Calculated properties

GGA-PBEsol gives Bi3NbO7 in C2221 (+1.6% biaxial strain in the (010) plane) an electron effective mass of 0.59 m_e. r²SCAN gives K3Ag2AuAs2 in P1 a cell volume per atom of 27.6 A^3/atom. LDA gives Pb3P2O8 in C2/m a theoretical min. direct gap of 3.425 eV. r²SCAN gives herzenbergite (SnS) (-0.8% biaxial strain in the (001) plane) a longest Sn bond length in the first coordination shell of 2.640 Å and an out-of-plane strain normal to (001) of 1.141 %. LDA gives Zn2SnSiO6 in R3 a theoretical band gap E_g of 2.11 eV. r2SCAN+rVV10 predicts that Al2B2N3As in Imm2 has a unit cell dimension a of 3.021 Å, a b of 12.50 Å, a lattice parameter c of 5.276 Å, a theoretical density of 3.209 g/cm^3 and an average nearest-neighbor distance of 1.690 Å. SevenNet-0+D3(BJ) (machine-learned potential) gives Ga4TeSeS2 in P1 (remark: without LO-TO splitting) an ω_max(Γ) of 293 cm-1. HSE predicts that a sheet of ScGeBiTe4 (+3% biaxial strain in its plane) has a theoretical band gap E_g of 1.10 eV. HSE12s predicts that MgGa2Te4 in I422 (at 2 GPa) has a theoretical band gap E_g of 0.17 eV. GGA-PBEsol predicts that IrGe in P63/mmc has a polycrystalline longitudinal sound velocity of 4.699 km s⁻¹, a transverse wave speed c_T in a polycrystalline solid of 2.281 km s⁻¹ and a Debye temperature from elastic constants of 302.8 K. Experimentally, IrGe (Pnma) has a Debye temperature of 160 K (polycrystal, calorimetric, T^3 term of normal-state low-temperature heat capacity). GGA-PBEsol gives cubic Heusler Ni2MnGa a magnetic moment per atom of 1.00 μB per atom. As measured, it has a saturation moment per atom of 1.04 μB (L21, spontaneous magnetisation at 4.2 or 5 K). MACE-MPA-0 (machine-learned potential) predicts that ilmenite NiTiO3 (+2% uniaxial strain along [0001], other dimensions held) has a ΔE vs. the undeformed cell of 3.479 meV per atom and a σ_uniaxial (tensile > 0) of 5.329 GPa. MACE-MPA-0 (machine-learned potential) predicts that Ta3Ru4Cu in Pmmm (-1% uniaxial strain along [001]) has a ΔE vs. the undeformed cell of 1.182 meV per atom and a σ_uniaxial (tensile > 0) of -2.493 GPa. r²SCAN predicts that Ni3CoPt4 in C2/m has a DOS within ~0.2 eV of E_F of 0.868 states/eV per atom, a spin polarisation in the vicinity of the Fermi level of -58.94 % and a largest local spin magnetic moment μ_spin of 2.166 Bohr magnetons. PBEsol+D3(BJ) predicts that CuCN in P6mm (on the lattice of AuCN) (remark: doubtful: it relaxed to a cell whose proportions differ from the given one's by over 8%) has an electron effective mass of 0.34 m_e. r²SCAN predicts that TiMoNiAl5 in P2 has a theoretical density of 4.819 g/cm^3, an average nearest-neighbor distance of 2.625 Å, a unit cell dimension a of 4.858 Å, a b of 5.298 Å, a lattice parameter c of 5.000 Å and a lattice angle β of the conventional cell of 115.4 °. PET-OMat-S (machine-learned potential) gives Co6PtNi in C2/m (-1.2% uniaxial strain along [100]) a ΔE vs. the undeformed cell of 1.018 meV per atom and a σ_uniaxial (tensile > 0) of -2.373 GPa. GGA-PBEsol gives ordered Al0.625Ga0.375As in Pmm2 a cell volume per atom of 22.8 A^3/atom. rVV10 predicts that NiO in Fm-3m (remark: not the ground state) has a theoretical density of 6.486 g/cm^3, an average nearest-neighbor distance of 2.122 Å, a unit cell dimension a of 4.245 Å and a mean bond length between the Ni site and its 4 nearest neighbours of 2.122 Å. Experimentally, NiO (Fm-3m) has a density of 6.8 g/cm³ (crystallised) and a = 4.17 Å (rock salt). HSE gives C40 CrSi2 (+1.5% biaxial strain in the (0001) plane) a unit cell dimension a of 4.412 Å, a lattice parameter c of 6.231 Å, a theoretical density of 5.130 g/cm^3, an average nearest-neighbor distance of 2.435 Å, a shortest Cr–neighbor distance in the first coordination shell of 2.437 Å and a longest Cr bond length in the first coordination shell of 2.552 Å. In experiments on unstrained CrSi2 (C40, P6222), a = 4.42, c = 6.35 Å. In experiments on unstrained CrSi2 (P6222), the density is 4.99 g/cm³ (298 K, X-ray density). LDA predicts that YAuPb in P63/mmc (on the lattice of YCuPb) has a DOS within ~0.2 eV of E_F of 0.489 states/eV per atom. QSGW gives ordered Ga0.5Al0.5P0.5As0.5 in P3m1 a theoretical band gap E_g of 2.21 eV. DD-r2SCANH predicts that ordered SrIn1.5Ga0.5O4 in R-3m has a theoretical band gap E_g of 4.41 eV. GGA-PBEsol gives Y2CoNi4Si3 in P-4m2 (at 2 GPa) a magnetic moment per atom of 0.20 μB per atom. GGA-PBEsol gives HfPd2In in P4/mmm a DOS within ~0.2 eV of E_F of 0.505 states/eV per atom, a mean Fermi velocity ⟨v_F⟩ of 4.224 10⁵ m/s, a Voigt–Reuss–Hill shear modulus of 38.24 GPa, a modulus of elasticity (Hill average) of 104.7 GPa, a single-crystal elastic constant C11 of 176.5 GPa and a single-crystal elastic constant C12 of 132.2 GPa. HSE gives Rh3PtAl4 in Pmmm a formation energy from the elements of -1.28 eV atom⁻¹. GGA-PBEsol gives Nb4HgAlC2 in P-6m2 a R at 589 nm of 47.19 %, an optical constant n at 589 nm of 3.480, a k (589 nm) of 2.507, an optical constant n at 193 nm of 2.121 and a k (193 nm) of 2.387. r²SCAN gives Ba2MnP2O8 in C2/m an electron effective mass of 1.24 m_e. MACE-MPA-0 (machine-learned potential) gives AuZnAs in P-42m a bulk modulus B_0 of 83 GPa. revM06 gives NiAs-type BaO in P63/mmc (-2.4% biaxial strain in the (11-20) plane) an absorption edge at α = 10 μm⁻¹ of 6.266 eV, a R at 589 nm of 9.896 %, an optical constant n at 589 nm of 1.918, a k (589 nm) of 0.000, an optical constant n at 193 nm of 2.363 and a k (193 nm) of 0.165. When unstrained BaO (Fm-3m) is measured, the refractive index is 1.9 (at 589 nm). GGA-PBEsol predicts that Mn2FePtPd2 in P4mm (+1.5% uniaxial strain along [110]) (remark: not the ground state) has a cell volume per atom of 14.1 A^3/atom. SOGGA gives Cu4SnO5 in I4/m a DOS within ~0.2 eV of E_F of 0.513 states/eV per atom.